First-principles data

Formula & Space group & System & Functional & Remark & Result & experimental value \\
\hline
HfZrN2 & C2/m & R-3m order & PBEsol & - & density of states within about 0.4 eV of the Fermi energy 0.306 states/eV per atom; ΔE relative to the C2 configuration -2.960 meV atom⁻¹ & - \\
W₃ReSe₈ & P-6m2 & - & PBE+D3(BJ) & - & lattice parameter along the a axis 3.275 Å; unit cell dimension c 25.47 Å; ρ 9.613 g cm⁻³; average nearest-neighbor distance ⟨d$_{NN}$⟩ 2.531 Å; smallest first-neighbour distance of selenium 2.522 Å; largest Se–ligand distance in the first coordination shell 2.535 Å & - \\
hexagonal ZrP & P6$_3$/mmc & - & RPBE & - & volume per atom 19.0 Å3/atom & ZrP (Fm-3m): volume = 18.30 Å³/atom (diffraction) \\
Ag$_3$Pt & Pm$\bar{3}$m & - & r2SCAN & - & density of states within about 0.2 eV of the Fermi energy 0.258 states/eV per atom; Fermi velocity averaged over the Fermi surface 9.386 10⁵ m/s & - \\
zeta-Mn2N & Pbcn & +1.2% uniaxial strain along [001] & PW91 & - & net magnetic moment μ 1.28 μ_B/atom & - \\
HfVO$_4$ & I$\bar{4}$m2 & - & PBE & - & density of states within about 0.2 eV of the Fermi energy 0.581 states/eV per atom; spin polarisation of the electronic states near the Fermi level 98.59 %; largest single-site spin moment (m$_{max}$) 1.030 Bohr magnetons & - \\
Fe$_4$SeTe$_3$ & P4mm & -3% [100] uniaxial strain & PBE+D3(BJ) & - & net magnetic moment μ 0.99 μ_B/atom & - \\
Bi2IBr & Cm & +1.5% shear strain between [100] and [010] & HSE06@PBE & - & calculated E$_g$ 0.82 eV & BiBr0.5I0.5 (alloy, C2/m): band gap = 0.1 eV (77 K, laser ARPES on cleaved) \\
Hf2Zr3Ti3Si8 & Pmm2 & at 3 GPa & r2SCAN & - & density of states within about 0.4 eV of the Fermi energy 0.455 states/eV per atom & - \\
cubic perovskite PbSnO3 & Pm-3m & - & GW (G₀W₀@PBE) & - & calculated E$_g$ (direct) 3.849 eV & PbSnO3 (Fd-3m): band gap = 2.8 eV (powder, UV-vis diffuse reflectance) \\
W$_2$Mo$_2$Ge$_3$Si$_5$ & Pm & +2% [010] uniaxial strain & PBEsol & doubtful: the average over energy may be far from the value at the Fermi level itself, and can even change the other way & density of states within about 0.4 eV of the Fermi energy 0.166 states/eV per atom & - \\
YSc2N3 & Immm & - & MACE-MPA-0 (machine-learned potential) & - & arithmetic mean of the Voigt and Reuss shear moduli 144.2 GPa; Hill-averaged Young's modulus 344.6 GPa & - \\
KF & Fm$\bar{3}$m & external pressure of 12 GPa & GW (G₀W₀@PBE) & - & calculated E$_g$ 10.94 eV & KF (Fm-3m) at ambient pressure: band gap = 10.8 eV \\
TiGa & P4/nmm & - & r2SCAN & - & volume per atom 16.3 Å3/atom & - \\
PtAl3 & Cmmm & - & r²SCAN+rVV10 & - & density of states within about 0.2 eV of the Fermi energy 0.301 states/eV per atom & - \\
TiRuV$_4$W$_2$O$_{20}$ & Pm & +2.4% [001] uniaxial strain & PBE & - & lattice parameter along the a axis 6.823 Å; lattice parameter b 5.458 Å; unit cell dimension c 12.11 Å; ρ 3.834 g cm⁻³; average nearest-neighbor distance ⟨d$_{NN}$⟩ 1.753 Å; smallest first-neighbour distance of oxygen 1.678 Å & - \\
Hg$_4$S$_2$SeTe & P3m1 & - & SCAN & doubtful: it includes the strain energy of another functional's geometry & E$_{form}$ -0.19 eV per atom & - \\
In$_4$Se$_3$S & P3m1 & - & PBE+D3(BJ) & - & lowest zone-center optical phonon frequency (negative if imaginary) 15.91 cm⁻¹ & - \\
AlScO$_3$ & P3m1 & external pressure of 4.5 GPa & r2SCAN & - & calculated E$_g$ (direct) 4.574 eV & - \\
HfSnSi$_2$O$_8$ & I$\bar{4}$m2 & -0.5% equibiaxial strain in (001) & PBE0@PBE & - & calculated E$_g$ (direct) 5.592 eV & - \\
fcc Cu & - & - & PBE & - & bulk modulus K 146 GPa & bulk modulus = 137 GPa \\
PbSrHf$_2$O$_6$ & P4/mmm & - & PBEsol & - & volume per atom 13.8 Å3/atom & - \\
Ge4SSe3 & Cc & - & PBE & doubtful: it includes the strain energy of another functional's geometry & ΔE relative to the Pm configuration -0.651 meV atom⁻¹ & - \\
CrSe$_2$ & - & 2D form & HSEsol & doubtful: this k-mesh is coarse for a metal & vacuum work function 6.52 eV & - \\
RuMnPtNi & Pmmm & - & revPBE & - & net magnetic moment μ 0.70 μ_B/atom & - \\
Ir$_3$NiGeSi$_3$ & Pm & - & r2SCAN & - & calculated E$_g$ 0.00 eV & - \\
LiCa$_2$ReO$_6$ & Fm$\bar{3}$m & - & r2SCAN & - & arithmetic mean of the Voigt and Reuss shear moduli 62.59 GPa; Hill-averaged Young's modulus 158.8 GPa; elastic tensor component C$_{11}$ 183.9 GPa; elastic tensor component C$_{12}$ 79.64 GPa; elastic tensor component C$_{44}$ 70.71 GPa & - \\
In$_4$TeSe$_2$S & P3m1 & - & PBE+D3(BJ) & - & ρ 5.327 g cm⁻³; average nearest-neighbor distance ⟨d$_{NN}$⟩ 2.680 Å; lattice parameter along the a axis 4.068 Å; unit cell dimension c 16.90 Å; average distance from the In site to its 4 nearest neighbors 2.709 Å & - \\
CdHgZnS$_3$ & P3m1 & -2% equibiaxial strain in (0001) & PET-MAD-S 1.6 (machine-learned potential) & without LO-TO splitting & highest-frequency Γ mode without LO–TO splitting 332 cm⁻¹ & - \\
Ta$_2$AsP & P$\bar{6}$m2 & - & LDA (VWN) & - & calculated E$_g$ 0.00 eV & - \\
In2Si2O7 & C2/m & on the lattice of In2Ge2O7 & PBE0@PBE & - & calculated E$_g$ 4.40 eV & - \\
W4MoN5 & P-6m2 & - & LDA & - & density of states within about 0.2 eV of the Fermi energy 0.540 states/eV per atom & - \\